Calculated properties

Within r2SCAN+D4, ordered Hf0.5Zr0.5Cl3 in P-31m is found to have a total magnetic moment per atom of 0.00 μ_B/atom.
Within r2SCAN, for the best-conducting or the mean polarisation, PtMgY2 in Fm-3m is found to have a lowest plasmon energy ħω_p (highest-conductivity or averaged polarization) of 11.70 eV.
BaNbS3 in P63/mmc was studied in r2SCAN+rVV10, where its lowest of the three principal plasma energies equals 1.31 eV, its α_sol (flat surface) equals 69 %, its plasmonic FOM (−Re ε/Im ε) at 633 nm equals 0.00, its reflectance at 633 nm equals 33 % and its light transmittance τv of a layer of thickness 10 nm under daylight illumination equals 45 %.
Ca5P8 in C2/m was studied in r2SCAN, where its D_calc equals 2.54 g cm⁻³, its formation energy with respect to competing phases equals -43 meV atom⁻¹ and its cohesion energy equals 3.97 eV atom⁻¹.
Within r2SCAN+D4, LiI3 in P4_2/m is found to have a m*_DOS,e of 4.40 m_e, a minimum energy separation to the next conduction band for states near the CBM of 0.03 eV, a lightest principal electron mass of 0.27 m_e, an electron effective mass in the heaviest direction of 8.85 m_e, a vertical energy gap from the conduction band edge to the next band up of 0.67 eV and a valence-band DOS effective mass of 1.59 m_e.
ScCrS3 in C2 was studied in r2SCAN, where its average volume per atom equals 19.2 Å³/atom.
RbBr3 in R-3m was studied in r2SCAN, where its average volume per atom equals 35.2 Å³/atom.
Within r2SCAN+rVV10, WO2Cl2 in Fmm2 is found to have a D_calc of 4.62 g cm⁻³, a formation energy with respect to competing phases of -17 meV atom⁻¹ and a cohesion energy of 5.16 eV atom⁻¹. Experiment gives WO2Cl2 (phase not stated) a density of 4.67 g/cm³.
ordered LiIn0.5Ga0.5 in F-43m was studied in phonons alone in PBEsol, at 300 K, where its electron λ_mfp(300 K) equals 13.3 nm.
Within r2SCAN, averaged at 300 K, BaSn2V2O8 in R-3m is found to have an average hole effective mass of 2.19 m_e.
In2(CN2)3 in C2/m was studied in r2SCAN, where its high-frequency dielectric constant equals 3.81, its frequency of the softest optical mode at the Brillouin-zone center equals 116 cm⁻¹ and its highest Γ-point phonon frequency including LO–TO splitting equals 2258 cm⁻¹.
Within HSE06, Ag4P2S7 in C2/c is found to have a total magnetic moment per atom of 0.00 μ_B/atom.
InLuSrTe3 in C2/m was studied in HSE06, where its computed energy band gap equals 1.19 eV.
WHgO4 in C2/c was studied in HSE06, of the electrons alone, at long wavelengths, where its n_max − n_min equals 0.231 and its refractive index n equals 2.040.
Cs2GeF6 in Fm-3m (temperature: 300) was studied in PET-MAD, anharmonic (SCPH), static frequency at 300 K, on a structure that the potential relaxed and DFT didn't, where its static-limit frequency of the softest q = 0 optical phonon at 300 K from SCPH with a machine-learned force field equals 67 cm⁻¹.
Sr3As10P4 in P2_1/c was studied in r2SCAN, of the electrons alone, at long wavelengths, where its n_max − n_min equals 0.197 and its refractive index n equals 3.013.
Within r2SCAN+rVV10, NaHSe in R-3m is found to have a shear modulus G of 10.9 GPa and a Young's modulus (Y) of 28 GPa.
Within HSE06, Zn2PoO3Cl2 in Pnma is found to have a computed smallest direct gap of 4.32 eV and a computed fundamental gap including spin–orbit effects of 3.89 eV.
zircon-type ScPO4 was studied in r2SCAN with independent particles and HSE06's gap, where its Abbe's number equals 56.5.
Within r2SCAN, TlRh2Sc in Fm-3m is found to have a lowest principal value of ρe-ph at 300 K from the r2SCAN functional of 11.38 μΩ-cm, a resistivity anisotropy ρ_max/ρ_min (r2SCAN) of 1, a Ziman resistivity ρe-ph at T = 77 K (r²SCAN) of 1.95 μΩ-cm, a r2SCAN relative temperature coefficient of the electron-phonon resistivity, d(ln ρ)/dT, at 300 K of 0.36 % per K, a Drude relaxation time at 300 K of 41.4 fs and a r2SCAN plasma frequency of 3.22 eV.
Cu3LiTe2 in R-3m was studied in DD-r2SCANH with spin-orbit coupling, where its computed energy band gap equals 1.23 eV.
Within r2SCAN, LaN9 in P-1 is found to have a formation enthalpy of -0.05 eV atom⁻¹.
Within PBEsol, Reuss's bound at 300 K, BeZnSi2O6 in C222 is found to have a Reuss-averaged bulk modulus at 300 K (PBEsol) of 131 GPa.
Within r2SCAN with the coupling to phonons, TiTlS2 in P-3m1 is found to have a γ (r2SCAN) of 8.55 mJ/(mol K²).
SnSe2 in P4_2/nmc (temperature: 300, bands: hse06, carriers: electrons, doping: 19) was studied in AMSET (r2SCAN's bands fitted to HSE06's, with spin-orbit coupling), where its POP share of the total electron scattering rate at 300 K (pure crystal) equals 98 %, its intrinsic electron–polar-phonon scattering rate at 300 K equals 40.4 per ps, its electrical conductivity at an electron concentration of 10¹⁹ cm⁻³ and 300 K (AMSET) equals 581 S/cm and its AMSET-predicted Seebeck coefficient α at 300 K for 10¹⁹ cm⁻³ electron doping equals -109 μV/K.
Within PBEsol, for the best-conducting or the mean polarisation, Au2BaK in Fm-3m (wavelength: 633, thickness: 10) is found to have a lowest plasmon energy ħω_p (highest-conductivity or averaged polarization) of 1.75 eV.
TlNa3F6 in R3 was studied in r2SCAN, where its computed smallest direct gap equals 4.19 eV.
Within r2SCAN, Y6TeO12 in R-3 is found to have a total (electronic + ionic) dielectric constant of 14.0.
Within HSE06, RbHgScSe3 in C2/m is found to have a computed energy band gap of 2.27 eV.
BiPbPd3 in P-6m2 was studied in r2SCAN+rVV10, where its D_calc equals 12.11 g cm⁻³, its formation energy with respect to competing phases equals 89 meV atom⁻¹, its cohesion energy equals 4.02 eV atom⁻¹ and its N(EF) equals 0.48 per eV per atom.
Within r2SCAN+U, beta-CrO2H in Pmn2_1 is found to have an average volume per atom of 7.8 Å³/atom. Experiment gives it a volume of 7.82 Å³/atom (diffraction).
WOBrF in Immm was studied in r2SCAN+rVV10, where its spectral width of the transparent region above the lowest plasmon frequency equals 0.81 eV, its spectral bandwidth of optical hyperbolicity equals 2.40 eV, its C* (CIE L*C*h) equals 29, its L* equals 71, its color coordinate a* equals 11 and its CIE b* equals 27.